Computed values

crystal & space group & case & theory & remark & result & experimental value \\
\hline
Ir2Co & Immm & (100) surface, 6.7 Å film & PBE & doubtful: it includes the strain energy of another functional's geometry & E$_{surf}$ 2.7 J/m2 & - \\
In4AlGaAs3Sb3 & Cm & - & PBE+D3(BJ) & - & N(E) within ~0.4 eV of E$_{F}$ 0.072 states/eV per atom & - \\
BaCdSbF & P4/nmm & (100) surface, 7.0 Å film & PBE & - & CBM depth below vacuum 2.8 eV & - \\
Si7C & P-43m & Li substituting for Si (next to 1 C), 1 in 28 & r2SCAN & - & N(E) within ~0.4 eV of E$_{F}$ 0.158 states/eV per atom & - \\
PdAuSn$_{2}$ & P-3m1, trigonal & - & PBE & - & mean atomic volume 22 Å³ per atom & - \\
CdHgZn$_{2}$S$_{4}$ & P3m1, trigonal & (11-20) facet, t$_{film}$ = 6.0 Å & PET-OMat-S (machine-learned potential) & - & E$_{surf}$ 0.3 J/m2 & - \\
β-diniobium nitride & P-31m, trigonal & neutral missing Nb atom, 27-atom simulation cell, N-rich chemical potentials & MACE-MPA-0 (machine-learned potential) & - & formation energy 1.2 eV & - \\
SnSiGe$_{2}$O$_{8}$ & Imm2, orthorhombic & - & MACE-MPA-0+D3(BJ) (machine-learned potential) & - & mean atomic volume 10 Å³ per atom & - \\
LaYO$_{3}$ (lanthanum yttrium oxide) & P3m1, trigonal & - & PBE & - & formation energy -3.5 eV per atom & - \\
InGaAsSb & R3m, rhombohedral & (11-20) facet, t$_{film}$ = 8.8 Å & PET-OMAD-S (machine-learned potential) & - & E$_{surf}$ 0.4 J/m2 & - \\
SnGeSSe & Pm, monoclinic & - & LDA & - & calculated maximum gap around the Fermi energy 0.560 eV; calculated energy gap between occupied and unoccupied states 0.560 eV & - \\
Na$_{2}$S (sodium sulfide) & Pnma, orthorhombic & (001) facet, t$_{film}$ = 12.5 Å & PBEsol & - & ionization potential (IP) 3.9 eV & - \\
MgCdZn$_{2}$O$_{4}$ & P3m1, trigonal & - & LDA & without LO-TO splitting & ω$_{max}$(Γ) 623 cm^-1 & - \\
PtCuAl$_{4}$ & R-3m, rhombohedral & - & optB88-vdW & - & N(E) within ~0.2 eV of E$_{F}$ 0.347 states/eV per atom & - \\
AlB2-type magnesium diboride & P6/mmm, hexagonal & Fe at the Mg position, 1/8 substitution & PBE & - & a 3.053 angstrom; unit-cell edge length c 3.419 angstrom; average distance from the dopant site to its 12 nearest neighbors 2.396 angstrom; change in average atomic volume -4.089 % & - \\
TiSnSi$_{2}$O$_{8}$ & Pm, monoclinic & - & PBE & - & formation energy -2.3 eV per atom & - \\
EuRh$_{2}$As$_{2}$ & I4/mmm, tetragonal & (100) facet, t$_{film}$ = 4.0 Å & r2SCAN & - & calculated E$_{g}$ 0.0 eV & - \\
Si$_{3}$CGe$_{2}$ & P3m1, trigonal & Bi at the Ge position (site 1 of 2), 1/8 substitution & SCAN & - & N(E) within ~0.4 eV of E$_{F}$ 0.161 states/eV per atom & - \\
K2S & Fm-3m & As substituting for S, 1 in 8 & PBEsol+D3(BJ) & - & net μ$_{spin}$ per cell 1 Bohr magnetons; largest atomic spin magnetic moment 0.871 Bohr magnetons & - \\
AlVO$_{4}$ (aluminum vanadate) & I-4m2, tetragonal & (100) facet, t$_{film}$ = 5.5 Å & PBEsol & - & ionization potential (IP) 7.3 eV & - \\
marcasite-type iron diselenide & Pnnm, orthorhombic & neutral native Se interstitial, 24-atom simulation cell, Se-rich chemical potentials & PBE & doubtful & formation energy 5.1 eV & - \\
MnFeAl$_{2}$F$_{10}$ & C2/m, monoclinic & - & PBE+U & - & largest atomic spin magnetic moment 4.709 Bohr magnetons & - \\
NaCl-type aluminum arsenide & - & - & LDA & - & mean atomic volume 18 Å³ per atom & AlAs (F-43m): volume = 22.67 Å³/atom (diffraction) \\
WAl$_{12}$ & Im-3, cubic & - & PBEsol & - & a 7.540 angstrom; density ρ 3.933 g cm⁻³; average nearest-neighbor distance 2.717 angstrom; smallest interatomic separation 2.717 angstrom & a = 7.58 Å (WAl12 type), density = 3.869 g/cm³ (X-ray) \\